Simulation summary

We ran PBE on HfZrSi2O8 (space group I-4m2) (+1% biaxial strain in the (110) plane) and found that its lattice constant a is 6.644 Å, its lattice constant c is 6.078 Å, its density is 5.620 g/cm³, its mean distance to the nearest neighbour is 1.727 Å, its shortest distance from Hf to its first shell of neighbours is 2.134 Å and its longest distance from Hf to its first shell of neighbours is 2.287 Å.
We ran r2SCAN on Co6HfZr2Si6 (space group C2/m) (-1.6% biaxial strain in the (001) plane) and found that its lattice constant a is 13.98 Å, its lattice constant b is 5.167 Å, its lattice constant c is 5.510 Å, its density is 7.572 g/cm³, its mean distance to the nearest neighbour is 2.324 Å and its shortest distance from Zr to its first shell of neighbours is 2.819 Å.
Experiment gives SiO2 (hexagonal) at ambient pressure a density of 2650 kg/m³ (298 K). Experiment gives SiO2 (β-cristobalite, I-42d) at ambient pressure a = 5.07, c = 7.17 Å. When β-cristobalite SiO2 (space group I-42d) (at 2.5 GPa) is calculated with PBE, the lattice constant a is 4.825 Å, the lattice constant c is 7.329 Å, the density is 2.339 g/cm³, the mean distance to the nearest neighbour is 1.625 Å, the shortest distance from Si to its first shell of neighbours is 1.625 Å and the longest distance from Si to its first shell of neighbours is 1.625 Å.
Measurements on unstrained CoSn2 (C16 (CuAl2 type), I4/mcm) find a = 6.361, c = 5.452 Å (X-ray diffraction). When CoSn2 (space group I4/mcm) (+3% biaxial strain in the (001) plane) is calculated with PBEsol, the lattice constant a is 6.467 Å, the lattice constant c is 5.311 Å, the density is 8.864 g/cm³, the mean distance to the nearest neighbour is 2.720 Å, the shortest distance from Co to its first shell of neighbours is 2.655 Å and the longest distance from Co to its first shell of neighbours is 2.753 Å.
When Sn2GeSiO8 (space group Cmm2) (-3% uniaxial strain along [001]) is calculated with PBEsol, the lattice constant a is 6.472 Å, the lattice constant b is 6.497 Å, the lattice constant c is 5.847 Å, the density is 6.297 g/cm³, the mean distance to the nearest neighbour is 1.861 Å and the shortest distance from O to its first shell of neighbours is 1.778 Å.
When ordered MnP0.5As0.5 (space group Pmn21) (+1.5% biaxial strain in the (001) plane) is calculated with PBEsol, the lattice constant a is 3.279 Å, the lattice constant b is 5.379 Å, the lattice constant c is 5.809 Å, the density is 6.994 g/cm³, the mean distance to the nearest neighbour is 2.295 Å and the shortest distance from As to its first shell of neighbours is 2.348 Å.
We ran PBE on La2ScFeO6 (space group P4/mmm) (at 6 GPa) and found that its lattice constant a is 3.937 Å, its lattice constant c is 7.780 Å, its density is 6.534 g/cm³, its mean distance to the nearest neighbour is 2.087 Å, its shortest distance from Fe to its first shell of neighbours is 1.861 Å and its longest distance from Fe to its first shell of neighbours is 1.969 Å.
Experiment gives C (cubic, Fd-3m) at ambient pressure a density of 3.51 g/cm³. Experiment gives C (diamond, Fd-3m) at ambient pressure a = 3.567 Å (300 K). We ran PBEsol on cubic diamond (C) (at 2 GPa) and found that its lattice constant a is 3.553 Å, its density is 3.556 g/cm³, its mean distance to the nearest neighbour is 1.539 Å, its shortest distance from C to its first shell of neighbours is 1.539 Å, its longest distance from C to its first shell of neighbours is 1.539 Å and its change in volume is -0.441 %.
In the lab, YAgTe2 (P-421m) shows a = 7.149, c = 4.593 Å (low-temperature tetragonal, powder XRD) and a density of 6.45 g/cm³ (tetragonal, AgGdTe2 type, X-ray). When YAgTe2 (space group P-421m) is calculated with PBEsol, the lattice constant a is 6.923 Å, the lattice constant c is 4.702 Å, the density is 6.660 g/cm³, the mean distance to the nearest neighbour is 2.887 Å, the shortest distance from Y to its first shell of neighbours is 2.966 Å and the longest distance from Y to its first shell of neighbours is 3.142 Å.
We ran r2SCAN on Ga2AlPSb2 (space group P3m1) (+0.75% biaxial strain in the (0001) plane) and found that its lattice constant a is 4.224 Å, its lattice constant c is 10.27 Å, its density is 4.611 g/cm³, its mean distance to the nearest neighbour is 2.518 Å, its shortest distance from Sb to its first shell of neighbours is 2.618 Å and its longest distance from Sb to its first shell of neighbours is 2.666 Å.
When Hf0.5Ti0.5O2 (Pbcn) is measured, the density is 7.21 g/cm³. We ran PBEsol on ordered Hf0.5Ti0.5O2 (space group P4/mmm) and found that its lattice constant a is 3.472 Å, its lattice constant c is 4.910 Å, its density is 8.144 g/cm³, its mean distance to the nearest neighbour is 2.112 Å and its shortest distance from Ti to another atom is 2.105 Å.
When NaNbSeS (space group P-6m2) (-0.75% uniaxial strain along [0001]) is calculated with LDA, the lattice constant a is 3.414 Å, the lattice constant c is 14.25 Å, the density is 5.240 g/cm³, the mean distance to the nearest neighbour is 2.582 Å, the shortest distance from Na to its first shell of neighbours is 2.752 Å and the longest distance from Na to its first shell of neighbours is 2.843 Å.